Calculated properties

HSE gives zircon-type YbVO4 a spin magnetic moment μS on the ytterbium atom of 0.99 Bohr magnetons.
BEEF-vdW predicts that L21 Pd2HfGa has a heat of formation of -0.68 eV/atom.
BLYP gives C40 NbSi2 in P6222 a length of lattice vector a of 4.910 angstrom and a cell length c of 6.678 angstrom. When it is measured, a = 4.78, c = 6.57 Å (CrSi2 type).
DFT-LDA predicts that O'3-NaNiO2 has a length of lattice vector a of 5.303 angstrom, a lattice constant b of 2.789 angstrom, a cell length c of 5.416 angstrom and a crystallographic angle β of 111.05 degrees. Experimentally, it has a = 5.321, b = 2.844, c = 5.582 Å (powder diffraction, on the paper's own axes).
GGA-PBEsol gives NaInTe2 in I4/mcm a heat of formation of -0.56 eV/atom.
RPBE predicts that Ti2SnC MAX phase has an incompressibility of 127 GPa. Measurements on it find a bulk modulus of 152 GPa (211 MAX phase, hexagonal, powder, 300 K, high-pressure synchrotron XRD in DAC).
r²SCAN gives ThO2 in Fm-3m an incompressibility of 200 GPa. Experiment gives ThO2 (Fm-3m) a bulk modulus of 193 GPa (single crystal, 298 K, from ultrasonic single-crystal constants).
rev-vdW-DF2 predicts that Bi2ZnB2O7 in Pba2 has an orientation-averaged shear modulus G of 46.3 GPa, an isotropic Young's modulus of 120 GPa, a ν_iso of 0.301, a stiffness matrix element C11 of 169 GPa, a stiffness matrix element C12 of 67.2 GPa and a stiffness matrix element C13 of 68.5 GPa.
RPBE gives DyVO4 in I41/amd a length of lattice vector a of 7.274 angstrom and a cell length c of 6.356 angstrom. Measurements on DyVO4 (I41/amd) find a = 7.143, c = 6.313 Å (zircon).
r²SCAN gives C15 HfCo2 in Fd-3m a volume per atom of 13.7 Å³ per atom. Measurements on HfCo2 (Fd-3m) find a volume of 13.68 Å³/atom (diffraction).
r²SCAN gives layered LiVO2 in R-3m a sound velocity, longitudinal of 7.59 km s⁻¹, a transverse sound velocity of 4.48 km s⁻¹ and a Debye temp. of 709 K.
GGA-PBEsol predicts that Mo2S3 in P21/m has a spin magnetic moment μS on the molybdenum atom of 0.00 Bohr magnetons.